Simulation summary

In the lab, PdSeS (alloy, Pbca) shows a band gap of 0.65 eV. With r2SCANh, we obtain for PdSeS (Pca21) a calculated minimum direct energy gap of 1.919 eV.
Calculations on Mo$_6$WC$_7$ (No. 187) with PET-MAD-S 1.6 (machine-learned potential) yield an elastic stiffness c44 of 138.0 GPa and a Hill-averaged Poisson ratio of 0.255.
With DFT-PBEsol, we obtain for TiNi3Al2 (P-3m1) an average DOS within approximately ±0.2 eV of the Fermi level of 0.389 states/eV per atom.
Calculations on Sb replacing Te (site 4 of 4) in a sheet of Ga$_3$Te$_2$Se (1 in every 12 substituted) with DFT-PBEsol (remark: doubtful) yield a total spin magnetic moment of the cell of 0.500 Bohr magnetons and a largest local magnetic moment (spin contribution) of 0.063 Bohr magnetons.
With DFT (LDA), we obtain for In replacing Pb in SiPb (No. 186) (1 in every 18 substituted) a ΔE$_{sub}$ of -0.09 eV.
Calculations on AuAg9InBi (Amm2) with DFT-PBE (remark: doubtful: it includes the strain energy of another functional's geometry) yield an enthalpy of mixing ΔH$_{mix}$ from the Cmmm end members AuAg$_9$In$_2$ and AuAg$_9$Bi$_2$ of 2.806 meV atom⁻¹.
With DFT-r2SCAN, we obtain for VTiTa$_2$Si$_8$ (No. 8) (remark: doubtful: it includes the strain energy of another functional's geometry) an enthalpy of formation of -0.31 eV per atom.
Calculations on a 2D slab of hafnium oxide (No. 164) (1 monolayer) with PBE+D3(BJ) yield an ionization potential (IP) of 7.90 eV.
Experimentally, Cu2SnS3 (Cc) has an ionisation energy of 5.18 eV (powder, photoemission yield spectroscopy). With DFT-PBE, we obtain for a dicopper tin trisulfide(010) slab (No. 9) (d$_{slab}$ = 11.6 Å) an ionization potential (IP) of 4.93 eV.
With PBE+D3(BJ), we obtain for a 2D slab of PtSnS$_4$ (No. 12) (2-layer-thick film) a calculated energy band gap of 0.98 eV.
With LAK, we obtain for Al replacing Sn in SnZrSSe$_3$ (No. 156) (1 in every 4 substituted) (remark: doubtful: it includes the strain energy of another functional's geometry) a ΔE$_{sub}$ of -0.22 eV.
Calculations on a CuPt-ordered In$_{0.5}$Ga$_{0.5}$P(11$\bar{2}$0) slab (d$_{slab}$ = 8.0 Å) with DFT (LDA) yield an ionization potential (IP) of 5.46 eV.
Calculations on a neutral Sb-on-Bi antisite in Ge$_2$BiSbS$_5$ (No. 160) (36-atom supercell, referenced to the pure elements) with LAK (remark: doubtful: it includes the strain energy of another functional's geometry) yield a defect formation enthalpy ΔH$_f$ of 0.08 eV.
Calculations on ordered InAs$_{0.25}$P$_{0.5}$Sb$_{0.25}$ (No. 121) with DFT-PBE (remark: doubtful: it includes the strain energy of another functional's geometry) yield an enthalpy of mixing ΔH$_{mix}$ from the I$\bar{4}$2m end members In$_4$P$_3$Sb and In$_4$As$_3$Sb of 7.391 meV atom⁻¹.
Calculations on Sb substituting for Se (site 1 of 3) in In3GaSe3S (P3m1) (1 in 12) with PET-OMat-S+D3(BJ) (machine-learned potential) yield a ΔE$_{sub}$ of 1.93 eV.
Calculations on a 2D slab of hexagonal zinc indium sulfide (No. 186) (1 monolayer) with PBE+D3(BJ) yield a cleavage energy E$_{cl}$ of 0.57 J m⁻².
Measurements on GaP (F-43m) find a surface energy of 1.5 J/m² (single crystal, (110) face, indentation bend fracture). With DFT-PBEsol, we obtain for a wurtzite gallium phosphide(11$\bar{2}$0) slab (d$_{slab}$ = 7.8 Å) (remark: doubtful: it includes the strain energy of another functional's geometry) a specific surface energy of 0.76 J m⁻².
With WC, we obtain for the (11-20) surface of In2GaAs2Sb (P3m1) (4.3 Å film) an E$_{vac}$ − E$_{CBM}$ of 3.57 eV.
With DFT-PBEsol, we obtain for Zn replacing Al in Al$_2$CuCo (No. 123) (1 in every 16 substituted) (remark: doubtful: the cells may be in different spin or electronic states, so their differences needn't come from the stated change) an average DOS within approximately ±0.4 eV of the Fermi level of 0.417 states/eV per atom, a spin polarisation near the Fermi level of 1.65 %, a total spin magnetic moment of the cell of 2.777 Bohr magnetons and a largest local magnetic moment (spin contribution) of 0.378 Bohr magnetons.
With DFT-r2SCAN, we obtain for a neutral W vacancy in 2H-tungsten diselenide (24-atom supercell) (remark: doubtful: the moment doesn't fit the electron count, so bands are partly filled on this k-mesh) a total spin magnetic moment of the cell of 1.875 Bohr magnetons and a largest local magnetic moment (spin contribution) of 0.251 Bohr magnetons.
With MACE-MPA-0 (machine-learned potential), we obtain for a NbTaSi(11$\bar{2}$0) slab (No. 156) (d$_{slab}$ = 5.0 Å) a specific surface energy of 1.79 J m⁻².
Calculations on an ordered Sn$_{0.5}$Ge$_{0.5}$(11$\bar{2}$0) slab (No. 194) (d$_{slab}$ = 4.1 Å) with DFT-r2SCAN yield an average DOS within approximately ±0.2 eV of the Fermi level of 0.531 states/eV per atom.
With DFT-PBE, we obtain for a (11$\bar{2}$0)-cut slab of Ga$_2$La (t ≈ 8 Å, outermost Ga atoms replaced with Si) (remark: doubtful) an average DOS within approximately ±0.2 eV of the Fermi level of 0.491 states/eV per atom.
Calculations on a neutral Te-on-Al antisite (site 1 of 2) in defect chalcopyrite Al$_2$CdTe$_4$ (No. 82) (35-atom supercell) with HSE06@PBE (remark: doubtful) yield a calculated maximum bandgap in the neighbourhood of the Fermi energy of 0.617 eV and a total spin magnetic moment of the cell of 1 Bohr magnetons.